Calculated properties

Compound, experiment, Method, Computed energy band gap [eV]
PbFCl-type BaFBr, optical gap = 7.6 eV (excitation spectrum threshold), GW (G0W0 from PBE), 7.29